{"compound": "InAuNi₂", "space_group": "P4/mmm, No. 123", "system": "in the unit cell of Pd₂AuIn", "method": "DFT (LDA)", "density of states N(E) averaged over approximately E_F ± 0.2 eV [states/eV per atom]": 0.448, "largest on-site spin moment [μ_B]": 0.000}
{"compound": "AlAu₂Pt", "space_group": "I4̄m2, No. 119", "method": "AM05", "density of states N(E) averaged over approximately E_F ± 0.2 eV [states/eV per atom]": 0.290, "⟨v_F⟩ [10⁵ m/s]": 8.981}
{"compound": "Ga₃NiMg₂", "space_group": "Pmm2, No. 25", "method": "r2SCAN+rVV10", "density of states N(E) averaged over approximately E_F ± 0.2 eV [states/eV per atom]": 0.323}
{"compound": "Zn₂N", "space_group": "Pnnm, No. 58", "method": "DFT-PBEsol", "density of states N(E) averaged over approximately E_F ± 0.2 eV [states/eV per atom]": 0.378, "shear modulus (VRH average) [GPa]": 21.74, "isotropic Young's modulus in the Voigt–Reuss–Hill (VRH) scheme [GPa]": 61.65, "polycrystalline Poisson's ratio ν (Hill average)": 0.418, "polycrystalline longitudinal sound velocity [km s⁻¹]": 4.797, "transverse elastic wave velocity in the polycrystal [km s⁻¹]": 1.804}
{"compound": "HfSi", "space_group": "Fm-3m", "method": "DFT-PBEsol", "density of states N(E) averaged over approximately E_F ± 0.2 eV [states/eV per atom]": 0.277, "⟨v_F⟩ [10⁵ m/s]": 4.410, "shear modulus (VRH average) [GPa]": 46.80, "isotropic Young's modulus in the Voigt–Reuss–Hill (VRH) scheme [GPa]": 125.1, "ΔE relative to Pnma [meV per atom]": 296.4, "polycrystalline Poisson's ratio ν (Hill average)": 0.337}
{"compound": "L12 Fe₃Ge", "method": "LAK", "density of states N(E) averaged over approximately E_F ± 0.2 eV [states/eV per atom]": 0.338, "⟨v_F⟩ [10⁵ m/s]": 6.238, "spin polarization ratio near the Fermi energy [%]": -0.85, "largest on-site spin moment [μ_B]": 2.802, "experimental value": "ordered moment 2.2 μB (for Fe, magnetization and Mossbauer spectroscopy)"}
{"compound": "infinite-layer SrCuO2", "space_group": "P4/mmm", "system": "+1.5% uniaxial strain along [100]", "method": "HSEsol", "density of states N(E) averaged over approximately E_F ± 0.2 eV [states/eV per atom]": 0.137, "energy relative to the unstrained structure [meV per atom]": 1.709, "axial stress under uniaxial loading (tensile positive) [GPa]": 2.823}
{"compound": "ZrS", "space_group": "P4/nmm, No. 129", "system": "ε_biax = +0.8% in the (110) plane", "method": "DFT (r2SCAN)", "density of states N(E) averaged over approximately E_F ± 0.2 eV [states/eV per atom]": 0.662, "energy relative to the unstrained structure [meV per atom]": 2.136, "direction-averaged in-plane stress σ_ip (positive for tension) [GPa]": 2.163}
{"compound": "BiInTi₆", "space_group": "P6̄m2, No. 187", "method": "HISS", "density of states N(E) averaged over approximately E_F ± 0.2 eV [states/eV per atom]": 0.823}
{"compound": "MgSn", "space_group": "P-6m2", "method": "hybrid DFT (HSE06)", "density of states N(E) averaged over approximately E_F ± 0.2 eV [states/eV per atom]": 0.411}
{"compound": "LaBa₃", "space_group": "P6̄m2, No. 187", "method": "DFT-PBEsol", "density of states N(E) averaged over approximately E_F ± 0.2 eV [states/eV per atom]": 1.465, "⟨v_F⟩ [10⁵ m/s]": 2.173}
{"compound": "SnCd₃S₂Se₂", "space_group": "Cmmm, No. 65", "method": "DFT (r2SCAN)", "density of states N(E) averaged over approximately E_F ± 0.2 eV [states/eV per atom]": 0.119}
{"compound": "Mg₂Ba₃", "space_group": "P3̄m1, No. 164", "method": "DFT (LDA)", "density of states N(E) averaged over approximately E_F ± 0.2 eV [states/eV per atom]": 1.357}
{"compound": "δ1-MoN", "system": "sheared by +3.6% between the [112̄0] and [0001] axes", "method": "LDA+SOC", "density of states N(E) averaged over approximately E_F ± 0.2 eV [states/eV per atom]": 0.560, "⟨v_F⟩ [10⁵ m/s]": 5.943}
{"compound": "ZrTiCu2Si4", "space_group": "P4mm", "method": "LDA (VWN)", "density of states N(E) averaged over approximately E_F ± 0.2 eV [states/eV per atom]": 0.446}
{"compound": "Pt₂W", "space_group": "I4/mmm, No. 139", "method": "GAM", "remark": "doubtful: the average over energy may be far from the value at the Fermi level itself, and can even change the other way", "density of states N(E) averaged over approximately E_F ± 0.2 eV [states/eV per atom]": 0.649}
{"compound": "SnAuIn", "space_group": "F4̄3m, No. 216", "method": "LDA (VWN)", "density of states N(E) averaged over approximately E_F ± 0.2 eV [states/eV per atom]": 0.357, "⟨v_F⟩ [10⁵ m/s]": 10.54}
{"compound": "Cd₅Pt", "space_group": "P6̄2m, No. 189", "system": "in the unit cell of PtAg₅", "method": "DFT (r2SCAN)", "density of states N(E) averaged over approximately E_F ± 0.2 eV [states/eV per atom]": 0.249, "free-carrier plasma energy averaged over all directions [eV]": 7.755, "basal-plane Drude plasma energy ħω_p [eV]": 7.554, "ω_p ∥ c [eV]": 8.143, "direction-averaged ρλ [10⁻¹⁶ Ω m²]": 10.38, "in-plane ρλ product [10⁻¹⁶ Ω m²]": 10.78}
{"compound": "Nb₂TaN₃", "space_group": "Cm, No. 8", "method": "hybrid DFT (HSE06)", "density of states N(E) averaged over approximately E_F ± 0.2 eV [states/eV per atom]": 0.027}
{"compound": "In₂TaTi₃", "space_group": "P4/mmm, No. 123", "system": "at 10 gigapascals", "method": "LDA (VWN)", "density of states N(E) averaged over approximately E_F ± 0.2 eV [states/eV per atom]": 0.682}
{"compound": "Mo₅Nb₃", "space_group": "P4mm, No. 99", "method": "DFT (LDA)", "remark": "doubtful", "density of states N(E) averaged over approximately E_F ± 0.2 eV [states/eV per atom]": 0.551}
{"compound": "AuPt₅", "space_group": "P4/mmm, No. 123", "method": "HSE12", "density of states N(E) averaged over approximately E_F ± 0.2 eV [states/eV per atom]": 0.897}
{"compound": "In₃P₂", "space_group": "R3̄m, No. 166", "method": "LDA+SOC", "density of states N(E) averaged over approximately E_F ± 0.2 eV [states/eV per atom]": 0.285}
{"compound": "Ti₃S₄Se₂", "space_group": "P3m1, No. 156", "method": "rev-vdW-DF2", "density of states N(E) averaged over approximately E_F ± 0.2 eV [states/eV per atom]": 0.239}